Formula & Space group & System & Method & Result & measured \\
\hline
W$_{2}$SSe$_{2}$Te & P3m1, #156 & P3m1 order with 10% unlike pairs & r²SCAN+D3(BJ) & density 9.048 g/cm³; mean distance to the nearest neighbour 2.526 Å; lattice constant a 3.319 Å; lattice constant c 26.37 Å & - \\
KMgP & P4/nmm & - & DFT-PBEsol & density 2.137 g/cm³; mean distance to the nearest neighbour 2.875 Å; lattice constant a 4.419 Å; lattice constant c 7.509 Å; mean distance from the P site to its 4 nearest neighbours 2.624 Å & a = 4.446, c = 7.544 Å \\
WZr$_{3}$Hf$_{3}$N$_{7}$ & I4mm, #107 & - & DFT-PBE & density 11.11 g/cm³; mean distance to the nearest neighbour 2.239 Å; lattice constant a 3.203 Å; lattice constant c 31.79 Å; mean distance from the W site to its 6 nearest neighbours 2.261 Å & - \\
CrTi$_{2}$N$_{3}$ & Immm, #71 & - & DFT-PBEsol & density 5.838 g/cm³; mean distance to the nearest neighbour 2.055 Å & - \\
HfC (hafnium monocarbide) & P-6m2, #187 & - & DFT-PBEsol & density 12.37 g/cm³; mean distance to the nearest neighbour 2.344 Å; lattice constant a 3.201 Å; lattice constant c 2.883 Å; shortest distance from Hf to another atom 2.344 Å & HfC (NaCl type, Fm-3m): density 12.67 g/cm³ (X-ray density) \\
SnHfSe$_{4}$ & I4$_{1}$/a, #88 & - & DFT-PBEsol & density 7.101 g/cm³; mean distance to the nearest neighbour 2.630 Å; lattice constant a 6.460 Å; lattice constant c 13.74 Å; shortest distance from Sn to another atom 2.617 Å & - \\
alpha-scandium & - & - & DFT-PBE & density 3.036 g/cm³; mean distance to the nearest neighbour 3.213 Å; lattice constant a 3.318 Å; lattice constant c 5.158 Å; mean distance from the Sc site to its 12 nearest neighbours 3.265 Å & density 2.99 g/cm³ (hex), a = 3.31 Å (hexagonal) \\
Al$_{4}$Ni$_{3}$Pt & R3, #146 & - & DFT-PBEsol & density 7.843 g/cm³; mean distance to the nearest neighbour 2.423 Å; lattice constant a 6.583 Å; lattice constant c 8.107 Å; mean distance from the Al site to its 13 nearest neighbours 2.677 Å & - \\